| formula | space group | measured | functional | E_f [eV atom⁻¹] |
|---|---|---|---|---|
| Ca₃O₆W | R-3 | Ca3O6W (P21/c): formation enthalpy -2933 kJ/mol (298 K) | DFT-PBEsol | -2.91 |
| As₄F₃₀TiY₂ | P-1 | - | DFT-r2SCAN | -2.90 |
| B₁₆La₁₅Pt₄₄ | P4/mmm | - | DFT-r2SCAN | -0.93 |
| C6Cl6 | P21/c | formation enthalpy -127.6 kJ/mol (298 K, quoted from CRC Handbook) | r2SCAN+rVV10 | -0.13 |
| α-PbO2-type GeO₂ | Pbcn | GeO2 (quartz type, P3121): formation enthalpy -131.7 kcal/mol | DFT-HSE06 | -1.66 |
| AuBi₂Pt₂Te₄ | C2/m | - | r2SCAN+D4 | -0.28 |
| LaNi₈PrRu₂ | Pmmm | - | DFT-r2SCAN | -0.15 |
| Mg₁₅O₃₂ScSi₇Tl | Cm | - | r2SCAN0 | -2.99 |
| Ba₅Hf₄N₁₀Nb | P4/n | - | DFT-r2SCAN | -1.49 |
| ordered W₀.₆Mo₀.₄O₃ | Pnma | - | r2SCAN+U+rVV10 | -2.06 |
| Te₃Th | P2₁/m | - | r2SCAN+rVV10 | -1.14 |
| B₂N₄Zn₃ | R-3m | - | DFT-HSE06 | -0.32 |
| Ca7Zn4Ge6 | Cmmm | - | DFT-r2SCAN | -0.62 |
| Pt3In5 | R-3m | - | DFT-r2SCAN | -0.59 |
| ClGaHgS₂ | I-42d | - | r2SCAN+rVV10 | -0.70 |
| Ca2Sc2O5 | Pnma | - | DFT-HSE06 | -3.34 |